DFT results

Calculations on a (110) slab of lanthanum antimonide (about 15 Å thick, with gadolinium in place of the outermost lanthanum) with HSE03 yield a calculated bandgap energy of 0.00 eV.
With HISS, we obtain for the (11-20) surface of V3PO7 (R3m) (8.0 Å film) a calculated bandgap energy of 3.74 eV.
Calculations on bismuth selenide (R-3c, No. 167) with HSE06 yield a calculated bandgap energy of 1.22 eV. Measurements on Bi2Se3 (tetradymite, R-3m) find a band gap of 0.27 eV (298 K).
With PBEsol, we obtain for intermetallic SrMg2Rh (11-20) (R3m, No. 160) (d_slab = 4.6 Å) a calculated bandgap energy of 0.00 eV.
Calculations on the (110) surface of La2CoAg (P21/m) (10.3 Å film) with HSE06 yield a calculated bandgap energy of 0.00 eV.
Calculations on InSbSe3 (100) (Pnma, No. 62) (d_slab = 5.0 Å) with HISS yield a calculated bandgap energy of 1.26 eV. As measured, bulk InSbSe3 (Pnma) has a band gap of 0.92 eV (optical measurement).
With HSEsol, we obtain for intermetallic AuAgSn2 (P21/m, No. 11) a calculated bandgap energy of 0.00 eV.
Calculations on the (10-11) surface of Rh2AgSn4 (R-3m) (3.6 Å film) with HSE06 yield a calculated bandgap energy of 0.00 eV.
Calculations on Zr6RuInSi (zirconium ruthenium indium silicide) (P-6, No. 174) with HSE06 yield a calculated bandgap energy of 0.00 eV.
Calculations on intermetallic Ru4FeAl5 (110) (P4/mmm, No. 123) (d_slab = 6.3 Å) with HSE06 yield a calculated bandgap energy of 0.00 eV.
Calculations on a (111) slab of intermetallic Rh3Ga (about 13 Å thick, with indium in place of the outermost gallium) with PBEsol yield a calculated bandgap energy of 0.00 eV.
With r²SCAN+SOC, we obtain for the (100) facet of Nb2Si (niobium silicide) (I4/mcm, No. 140) (d_slab = 12.3 Å) a calculated bandgap energy of 0.00 eV.